Ti₂Si₃C₅ in I4̄m2 was studied in MACE-MPA-0 (machine-learned potential), where its atomic volume equals 11.6 Å^3/atom. Hf2Cr in C2/m was studied in PBEsol, where its atomic volume equals 17.8 Å^3/atom. Experiment gives unstrained Pb2CoTeO6 (Fm-3m) a volume of 12.82 Å³/atom (diffraction). Pb₂CoTeO₆ in R3̄ (+2.4% [0001] uniaxial strain) was studied in PBEsol, where its atomic volume equals 12.8 Å^3/atom. Within SevenNet-0 (machine-learned potential), SrCuF6 in R-3m is found to have an atomic volume of 12.6 Å^3/atom. Within rev-vdW-DF2, PbSrPBr in R3m (+0.5% [11̄00] uniaxial strain) is found to have an atomic volume of 30.9 Å^3/atom. Within PBEsol, AgAuBi8 in C222 is found to have an atomic volume of 29.0 Å^3/atom. Y₂Ni₂In in Immm was studied in r2SCAN, where its atomic volume equals 20.0 Å^3/atom. Measurements on Mg4Ta2O9 (P-3c1) find a volume of 10.82 Å³/atom (diffraction). Within PBEsol, corundum-type Mg₄Ta₂O₉ is found to have an atomic volume of 10.8 Å^3/atom. Measurements on TiFeSi2 (Pbam) find a volume of 13.05 Å³/atom (diffraction). TiFeSi₂ in Fm3̄m was studied in PBEsol, where its atomic volume equals 12.5 Å^3/atom. Within PET-OMAD-S+D3(BJ) (machine-learned potential), Ag₂TeCl₆ in R3̄ is found to have an atomic volume of 23.3 Å^3/atom. Within LDA, RuCo₃GeSi₃ in R3 is found to have an atomic volume of 11.4 Å^3/atom. Within HSE06+D3, C₅H₈Te₃ in C2/c (P = 2 GPa) is found to have an atomic volume of 13.1 Å^3/atom. Within r2SCAN, Ag4SnGeSe2Te4 in Cm is found to have an atomic volume of 30.4 Å^3/atom. PdAl₂ in Fm3̄m (P = 16 GPa) was studied in r2SCAN, where its atomic volume equals 15.4 Å^3/atom. Sn₆Ge₅Pb in P3m1 was studied in PBEsol, where its atomic volume equals 30.0 Å^3/atom. Cs₃Na₃Bi₂ in P3m1 was studied in HSE06, where its atomic volume equals 46.3 Å^3/atom.